Simulation summary

MACE-MPA-0 (machine-learned potential) gives CuPdAgIn [F-43m] an E_form of -0.17 eV/atom.
r2SCAN predicts that a two-dimensional crystal of GeS (germanium(II) sulfide) has a lowest q = 0 optical phonon frequency ν_opt (minus sign if imaginary) of 99.45 cm^-1.
PBEsol gives FeCo2 [No. 187] (under biaxial strain of +2.4% in the (0001) plane, other dimensions fixed) a N(E) within ~0.2 eV of EF of 1.442 states/eV per atom, a spin polarisation in the vicinity of the Fermi level of -30.31 %, a maximum atom-resolved spin moment of 2.244 μ_B, an E(ε) − E(0) of 12.94 meV atom⁻¹ and an average of the two in-plane principal stresses (tension taken as positive) of 7.574 GPa.
PBE predicts that CoCuSi4 [No. 166] ((0001) in-plane biaxial strain of +1.5%) has a calculated band gap of 0.00 eV.
HSE06@PBE gives WMo3Te8 [Pmm2] a calculated band gap of 1.15 eV.
Experiment gives Ag (Fm-3m) a volume of 16.87 Å³/atom (diffraction). SCAN predicts that Ag (metallic silver) [No. 229] has a cell volume per atom of 17.1 Å3/atom.
PBE gives PbBF4I [No. 216] a cell volume per atom of 17.9 Å3/atom.
PBEsol predicts that CuHg3S4 [Pmm2] (+2% biaxial strain in the (010) plane) has a cell volume per atom of 23.3 Å3/atom.
PBE gives GeSi7 [No. 215] a bulk elastic modulus of 85 GPa.
SevenNet-0 (machine-learned potential) gives Co2AgAl3 [No. 8] an E_form of -0.28 eV/atom.
LDA gives Cd3NiO4 [No. 107] (remark: doubtful) a N(E) within ~0.2 eV of EF of 0.169 states/eV per atom.
Measurements on Y2O3 (cubic, Ia-3) find a band gap of 5.6 eV. PBE0@PBE predicts that A-type yttrium sesquioxide has a calculated Eg^dir of 7.088 eV.
PBE+D3 predicts that rhombohedral cesium tribromogermanate has a calculated band gap of 1.00 eV.
Experiment gives unstrained Cu2ZnSnSe4 (I-42m) a volume of 22.93 Å³/atom (diffraction). MACE-MPA-0 (machine-learned potential) predicts that Cu2ZnSnSe4 [I-42m] (-0.8% biaxial strain in the (110) plane) has a cell volume per atom of 23.7 Å3/atom.
SevenNet-0 (machine-learned potential) predicts that PbGe4Se3Te2 [R3m] (-1.2% biaxial strain in the (0001) plane) has an E(ε) − E(0) of 1.069 meV atom⁻¹ and an average of the two in-plane principal stresses (tension taken as positive) of -0.689 GPa.
vdW-DF-C09 gives SnMoS4 [No. 187] a GH of 28.38 GPa, a VRH Young's modulus of 73.25 GPa, a stiffness matrix element C11 of 188.2 GPa, a stiffness matrix element C12 of 62.80 GPa, a stiffness matrix element C13 of 15.54 GPa and a stiffness matrix element C33 of 60.25 GPa.
PET-OMat-S (machine-learned potential) predicts that Mg2PbAsBr3 [No. 123] (remark: without LO-TO splitting) has a maximum zone-center phonon frequency (no LO-TO splitting) of 154 cm^-1.
MS2 gives Sc3GaN4 [No. 123] a calculated band gap of 0.57 eV.
PET-OMAD-S (machine-learned potential) gives AuGaTe2 [No. 166] a lowest q = 0 optical phonon frequency ν_opt (minus sign if imaginary) of 61.31 cm^-1.
PBEsol gives a two-dimensional crystal of FeScO2Cl2 (remark: not the ground state; doubtful) a N(E) within ~0.2 eV of EF of 0.343 states/eV per atom and a spin polarisation in the vicinity of the Fermi level of -35.14 %.
PBE predicts that Hf3Sn3N8 [No. 166] has a cell volume per atom of 13.6 Å3/atom.
In experiments on AlSb (F-43m), the hole mass is 0.4 m_e (mean value), the shear modulus is 31.9 GPa and the Young's modulus is 83 GPa (polycrystal, 298 K). PBEsol gives wurtzite aluminium antimonide [No. 186] a directionally averaged hole effective mass (harmonic mean) of 0.208 mₑ, a GH of 28.00 GPa, a VRH Young's modulus of 71.59 GPa, a stiffness matrix element C11 of 95.29 GPa and a stiffness matrix element C12 of 37.49 GPa.
r2SCAN predicts that ErNbInC [No. 186] has a cell volume per atom of 18.2 Å3/atom.
PET-OMat-S (machine-learned potential) predicts that ScIn2GaO6 [No. 187] has a cell volume per atom of 12.6 Å3/atom.